Computed values

Formula & Symmetry & System & expt. & Functional & Remark & Result \\
\hline
HfNbTi2Si4 & Pmmm & +2% biaxial strain in the (001) plane, other dimensions held & - & DFT (PBEsol) & doubtful & E$_{strained}$ − E$_{unstrained}$ 10.07 meV atom⁻¹ \\
SnCd$_2$Se$_2$Te & P-3m1, no. 164 & - & - & DFT (PBE) & - & cell volume per atom 27.0 Å³/atom \\
MoPt$_9$ & P-6m2, no. 187 & - & - & DFT (PBEsol) & - & formation energy from the elements -0.03 eV/atom \\
AlGa$_3$O$_6$ & R3, no. 146 & +1.5% equibiaxial strain in (0001) & Al0.5Ga1.5O3 (alloy, monoclinic beta, C2/m): band gap 5.15 eV (film, XPS energy loss onset) & HSE06@PBE & - & calculated E$_{gap}$ 4.36 eV \\
Ge$_3$Si & P-3m1, no. 164 & -1% equibiaxial strain in (11-20) & - & GFN1-xTB (tight binding) & without LO-TO splitting & highest-frequency Γ mode without LO–TO splitting 332 1/cm \\
WO3 & Pm-3m & - & WO3 (P21/c): bulk modulus 27 GPa & AM05 & - & K$_0$ 245 GPa \\
RbKMnF4 & I4mm & - & - & hybrid DFT (HSE06) & - & net magnetic moment μ 0.71 μB/atom \\
wurtzite indium nitride & - & - & volume 15.39 Å³/atom (diffraction) & DFT-LDA & - & cell volume per atom 15.3 Å³/atom \\
FeNiO$_2$ & P3m1, no. 156 & - & - & AM05 & - & mean density of states in a window of roughly ±0.4 eV centred on E$_F$ 1.015 states/eV per atom; spin polarization near E$_F$ -65.53 %; largest local magnetic moment (spin contribution) 3.674 μB \\
Sc$_2$S$_2$Se & I-4m2, no. 119 & at p = 3 GPa & - & DFT-LDA & - & ΔV/V -3.733 % \\
AgCuAl & C2/m, no. 12 & - & - & DFT (PBEsol) & without LO-TO splitting & highest-frequency Γ mode without LO–TO splitting 286 1/cm \\
SnPtS2Se2 & P2/m & - & - & HSE06@PBE & - & calculated E$_{gap}$ 0.75 eV \\